First-principles data

In the lab, unstrained PtSe2 (CdI2 type (C6), P-3m1) shows a = 3.72, c = 5.06 Å. 1T-PtSe$_{2}$ (under -2% of biaxial strain in the (0001) plane) was studied in PBE+D3(BJ), where its lattice parameter a equals 3.696 Å and its cell parameter along the c axis equals 4.972 Å.
Within LDA, In$_\text{Al}$ in AlMoSi (space group No. 153) (1 in 9) is found to have a DOS near E$_{F}$ (about ±0.4 eV) of 0.446 states/eV per atom.
N$_\text{O}$ (site 2 of 4) in O$_{5}$V$_{2}$ (space group No. 62) (1 in 20) was studied in LDA+U, where its net spin magnetization integrated over the cell equals 1 μB and its largest on-site spin moment equals 0.460 μB.
In the lab, SrHfO3 (orthorhombic perovskite, Pnma) shows a shear modulus of 87.9 GPa (ceramic, 298 K, 91% dense, ultrasonic pulse-echo) and a Young's modulus of 220 GPa (ceramic, 298 K, 91% dense, ultrasonic pulse-echo). Within SevenNet-0 (machine-learned potential), cubic SrHfO3 (space group Pm-3m) is found to have a VRH shear modulus G of 96.44 GPa, a VRH Young's modulus of 242.8 GPa, an elastic stiffness constant C$_{11}$ of 337.0 GPa, an elastic stiffness constant C$_{12}$ of 83.21 GPa, an elastic stiffness constant C$_{44}$ of 80.17 GPa and a VRH Poisson's ratio of 0.259.
Within SevenNet-l3i5+D3(BJ) (machine-learned potential), ordered Ge$_{0.25}$Sn$_{0.25}$Si$_{0.5}$O$_{2}$ (space group No. 10) is found to have an atomic volume of 9.3 Å^3/atom.
theta-Al2Cu (space group I4/mcm) was studied in PBE, where its DOS near E$_{F}$ (about ±0.4 eV) equals 0.349 states/eV per atom.
Within PBE, AgPS$_{3}$ (1 1 0) (space group No. 12) (17.0 Å film) is found to have an average nearest-neighbor distance ⟨d$_{NN}$⟩ of 2.148 Å, a film thickness t from the outermost nuclear positions of 14.80 Å and a min. internuclear distance of 1.993 Å.
Within PBEsol, a (001) film of Co$_{3}$Fe (about 8 Å thick ({111} on the underlying cubic axes), with Mn for the outermost Fe) is found to have a work function Φ of 5.07 eV.
Al substituting for Si in SnSiO4 (space group Pc) (1 in 4) was studied in RPBE, where its net spin magnetization integrated over the cell equals 1 μB and its largest on-site spin moment equals 0.450 μB.
Within PBEsol, Vac$_\text{Sr}$[0] in ClNSr$_{2}$ (space group No. 166) (under +1% of biaxial strain in the (0001) plane, 28-atom cell) is found to have a mean outward NN displacement Δr around the defect of 0.277 Å and a largest displacement of a host atom of 0.279 Å.
When bulk GaLiO2 (Pna21) is measured, the band gap is 5.2 eV. GaLiO$_{2}$ (1 1 0) (space group No. 123) (8.5 Å film) was studied in HSE06@PBE, where its calculated band gap E$_{g}$ equals 2.21 eV.
As measured, W0.5Mo0.5Se2 (monolayer, P63/mmc) has an optical gap of 1.57 eV (monolayer, 300 K, photoluminescence). ordered W$_{0.5}$Mo$_{0.5}$Se$_{2}$ (space group No. 187) (under +2.4% of biaxial strain in the (0001) plane) was studied in LAK, where its calculated largest eigenvalue gap in the neighborhood of the Fermi level equals 0.800 eV and its calculated energy separation between the highest filled and lowest empty states equals 0.800 eV.
Ga$_\text{Sn}$ (site 1 of 2) in ordered SnW$_{0.5}$Mo$_{0.5}$S$_{4}$ (space group No. 25) (1 in 4) was studied in rVV10, where its lattice parameter a equals 3.409 Å, its b lattice parameter equals 11.94 Å, its cell parameter along the c axis equals 6.375 Å, its average of the 6 shortest interatomic distances from the doping site equals 2.623 Å and its lattice volume change on a per-atom basis equals -0.486 %.
Within r2SCAN, the (100) surface of PbCdSe2 (space group Pmn21) (4.0 Å film) (remark: doubtful: it includes the strain energy of another functional's geometry) is found to have a surface formation energy of 0.22 J/m^2.
Zn2HfO4 (space group Fd-3m) was studied in MACE-MPA-0 (machine-learned potential), where its atomic volume equals 12.1 Å^3/atom.
In the lab, NbSe2 (P63/mmc) shows a work function of 5.9 eV. A sheet of NbSe$_{2}$ (space group No. 194) (2 layers) was studied in vdW-DF-C09, where its work function Φ equals 5.75 eV.